Computed values

| formula | symmetry | system | theory | remark | result | measured |
|---|---|---|---|---|---|---|
| B4Co3Ni5 | Amm2 | - | DFT-PBE | - | maximum distance from Ni to its first-shell neighbors 2.714 Å | - |
| AlLu4NbO10 | Cc | ε_biax = +4.5% in the (001) plane | r²SCAN+D3(BJ) | - | average electron effective mass 0.53 m_e | - |
| FeGeNi2 | P4/mmm | ε_biax = +2% in the (001) plane | DFT-PBEsol | not the ground state | calculated bandgap 0.00 eV | - |
| Hf2N5Ti3 | I4/mmm | - | rSCAN | - | near-Fermi-level density of states (DOS, window half-width ≈ 0.2 eV) 0.373 states/eV per atom | - |
| LiMn2F7 | C2/c | - | PBE+U | - | volume 12.2 A^3/atom | - |
| Cu2CdZnO4 | P4/mmm | - | MACE-MPA-0 (machine-learned potential) | - | volume 10.8 A^3/atom | - |
| Ge2Pt6Si | P-6 | - | DFT-PBEsol | - | near-Fermi-level density of states (DOS, window half-width ≈ 0.2 eV) 0.200 states/eV per atom; Hill-averaged shear modulus GH 39.89 GPa; Hill-averaged Young's modulus 112.7 GPa; C11 254.4 GPa; C12 206.3 GPa; C13 196.5 GPa | - |
| Be12V | I4/mmm | - | SevenNet-0 (machine-learned potential) | - | volume 8.3 A^3/atom | - |
| C4Si3Sn | P-43m | ε_biax = -1% in the (111) plane | GW (G₀W₀@PBE) | - | calculated lowest direct band-gap energy E_dir 2.440 eV | - |
| MoSe4W | Pmma | ε_biax = -1% in the (100) plane | GFN1-xTB (tight binding) | - | calculated lowest direct band-gap energy E_dir 1.314 eV | unstrained MoSe4W (alloy, P63/mmc): smallest direct gap = 1.6 eV (80 K, reflectance) |
| Pb2TiZrO6 | Pmm2 | - | DFT-PBE | - | E_f -2.38 eV per atom | - |
| Mn3S4 | Fd-3m | - | PET-OMat-S (machine-learned potential) | not the ground state; without LO-TO splitting | highest Γ-point phonon frequency 334 cm-1 | - |
| sodium metathioborate | R3m | - | vdW-DF | - | volume 19.1 A^3/atom | NaBS2 (R-3c): volume = 20.65 Å³/atom (diffraction) |
| Al3InN4 | Cmmm | - | PET-OMat-S+D3(BJ) (machine-learned potential) | - | E_f -0.88 eV per atom | - |
| niobium(V) oxide | P2/m | - | DFT-PBEsol | - | ΔE (vs. I4/mmm phase) -122.2 meV atom⁻¹ | - |
| hafnium orthosilicate | C2 | - | HSE03 | - | calculated lowest direct band-gap energy E_dir 5.993 eV | - |
| SnSi2 | P-3m1 | on the lattice of GeSi2 | DFT (LDA) | - | near-Fermi-level density of states (DOS, window half-width ≈ 0.2 eV) 0.245 states/eV per atom | - |
| wurtzite lithium chloride | - | - | MACE-MPA-0+D3(BJ) (machine-learned potential) | without LO-TO splitting | highest Γ-point phonon frequency 375 cm-1 | LiCl (Fm-3m): highest zone-centre phonon = 201 cm⁻¹ (film, far-infrared transmission) |
| Mg2N4SiSn | I-4 | ε = +1.6% along [001], all other strain components zero | DFT-PBE | - | average electron effective mass 0.24 m_e | - |
| CdPd2 | P63/mmc | - | DFT-PBE | - | E_f -0.15 eV per atom | - |
| Co2CrCuO4 | C2/m | ε_biax = +1% in the (001) plane | PET-OMat-S (machine-learned potential) | - | energy relative to the unstrained structure 1.798 meV atom⁻¹; average in-plane stress (σxx + σyy)/2 (tensile > 0) 2.863 GPa | - |
| double perovskite La2MgO6Ti | - | - | DFT (LDA) | doubtful | hole effective mass (harmonic mean over directions) 1.151 m_e | - |
| In2MnFeO6 | P-6m2 | +3% biaxial strain in the (0001) plane, other dimensions held | PET-OMat-S (machine-learned potential) | - | energy relative to the unstrained structure 23.88 meV atom⁻¹; average in-plane stress (σxx + σyy)/2 (tensile > 0) 9.704 GPa | - |
| beta-AuTi3 | Pm-3n | ε_biax = -1% in the (001) plane | DFT-r2SCAN | - | crystal density 8.709 g cm⁻³; mean NN distance 2.599 Å; shortest Ti–neighbor distance in the first coordination shell 2.509 Å; maximum distance from Ti to its first-shell neighbors 3.122 Å; lattice strain perpendicular to the (001) planes 0.664 % | - |